{"formula": "Hf₄Ta₃", "sg": "I4/mmm, #139", "xc": "DFT-HSE06", "computed band-gap energy [eV]": 0.0}
{"formula": "Ga₃ZnTi₂", "sg": "Cmmm, #65", "xc": "MACE-MPA-0 (machine-learned potential)", "lowest zone-center optical phonon frequency (negative if imaginary) [cm-1]": 110.0}
{"formula": "C₆H₉N₃S₂", "sg": "P2₁, #4", "xc": "r2SCAN+D3(BJ)-ATM", "computed band-gap energy [eV]": 2.2}
{"formula": "In₃Ba₇O₂", "sg": "Cmmm, #65", "xc": "DFT-r2SCAN", "elastic Debye temperature θ_D [K]": 187.4}
{"formula": "PdPtGeSi", "sg": "Pm, #6", "xc": "DFT-PBEsol", "formation energy from the elements [eV/atom]": -0.6}
{"formula": "Ag₄TeSe₂", "sg": "P1, #1", "case": "+2% strain along the [100] axis, no transverse cell relaxation", "xc": "DFT-PBEsol", "average nearest-neighbor distance ⟨d_NN⟩ [angstrom]": 2.590, "shortest Te nearest-neighbour distance [angstrom]": 2.678, "maximum first-shell bond length around tellurium [angstrom]": 2.963}
{"formula": "ThNa₂As₂", "sg": "P3̄m1, #164", "xc": "DFT-r2SCAN", "G_H [GPa]": 29.89, "modulus of elasticity (Hill average) [GPa]": 73.87, "C11 [GPa]": 100.2, "C12 [GPa]": 29.72, "C13 [GPa]": 27.15}
{"formula": "Nb4WCr3N4", "sg": "Amm2", "xc": "TASK", "near-Fermi-level density of states (DOS, window half-width ≈ 0.4 eV) [states/eV per atom]": 0.336}
{"formula": "TaLa₂SrO₆", "sg": "R3̄, #148", "xc": "SevenNet-l3i5 (machine-learned potential)", "lowest zone-center optical phonon frequency (negative if imaginary) [cm-1]": 95.15}
{"formula": "AlFe₂B₂ MAB phase", "case": "120° spin spiral", "experimental value": "AlFe2B2 (orthorhombic AlFe2B2 type, Cmmm): ordered moment = 1.4 μB (for Fe, neutron powder diffraction)", "xc": "DFT-PBEsol", "near-Fermi-level density of states (DOS, window half-width ≈ 0.4 eV) [states/eV per atom]": 0.650, "largest on-site spin moment [μ_B]": 0.864}
{"formula": "GeSi₅", "sg": "P3m1, #156", "case": "-1.2% axial strain in the [112̄0] direction", "xc": "GFN1-xTB (tight binding)", "atomic volume [Å³/atom]": 22}
{"formula": "V₂HfTe₄", "sg": "C2/m, #12", "xc": "DFT-PBEsol", "remark": "not the ground state", "formation energy from the elements [eV/atom]": -0.4}
{"formula": "BiTe", "sg": "Fm3̄m, #225", "case": "-0.75% (001) biaxial strain", "xc": "DFT-r2SCAN", "near-Fermi-level density of states (DOS, window half-width ≈ 0.2 eV) [states/eV per atom]": 0.763, "avg. Fermi velocity v_F [10⁵ m/s]": 12.16, "strain-induced change in total energy [meV per atom]": 1.605, "mean in-plane normal stress in the tension-positive convention [GPa]": -1.049}
{"formula": "RhTeCl", "sg": "C2/m, #12", "case": "shear strain of +3.6% between the [001] and [010] directions", "xc": "r2SCAN+rVV10", "remark": "doubtful", "electron band mass [mₑ]": 0.46}
{"formula": "ZrCoGe", "sg": "Pnma", "case": "+2% uniaxial strain along [010], other dimensions held", "xc": "PET-OMAD-S (machine-learned potential)", "strain-induced change in total energy [meV per atom]": 4.136, "tension-positive uniaxial stress [GPa]": 4.350}
{"formula": "CuPdPtFe", "sg": "F4̄3m, #216", "xc": "RPA@PBEsol", "remark": "doubtful: it includes the strain energy of another functional's geometry", "formation energy from the elements [eV/atom]": -0.2}
{"formula": "In₃PtPd₂Zr₃", "sg": "P6̄2m, #189", "case": "using the Ti₃Pd₂PtIn₃ cell parameters", "xc": "DFT-HSE06", "remark": "doubtful", "near-Fermi-level density of states (DOS, window half-width ≈ 0.2 eV) [states/eV per atom]": 0.493}
{"formula": "Zn₃Cu₄", "sg": "Immm, #71", "case": "under 5 GPa", "xc": "DFT-r2SCAN", "atomic volume [Å³/atom]": 12}
{"formula": "Pd₅S", "sg": "C2/m, #12", "xc": "DFT-r2SCAN", "remark": "without LO-TO splitting", "maximum zone-center phonon frequency (no LO-TO splitting) [cm-1]": 325}
{"formula": "Na₂HCl", "sg": "P4/mmm, #123", "xc": "DFT-PBEsol", "atomic volume [Å³/atom]": 19}
{"formula": "ZnFe₂RuC", "sg": "P4/mmm, #123", "case": "+3.6% axial strain in the [001] direction", "xc": "PBEsol+SOC", "near-Fermi-level density of states (DOS, window half-width ≈ 0.2 eV) [states/eV per atom]": 0.693, "largest on-site spin moment [μ_B]": 1.880, "magnitude of the largest atomic orbital magnetic moment [μ_B]": 0.059}
{"formula": "MnCo2Al", "sg": "P4/mmm", "xc": "DFT-PBEsol", "near-Fermi-level density of states (DOS, window half-width ≈ 0.4 eV) [states/eV per atom]": 0.608, "spin polarisation in the vicinity of the Fermi level [%]": 68.94, "largest on-site spin moment [μ_B]": 2.819}
{"formula": "Li7Cu", "sg": "Cmmm", "xc": "DFT (LDA)", "remark": "doubtful: it includes the strain energy of another functional's geometry", "formation energy from the elements [eV/atom]": 0.0}
{"formula": "YMnCoGe2", "sg": "I-4m2", "xc": "PET-OMat-S (machine-learned potential)", "lowest zone-center optical phonon frequency (negative if imaginary) [cm-1]": 105.5}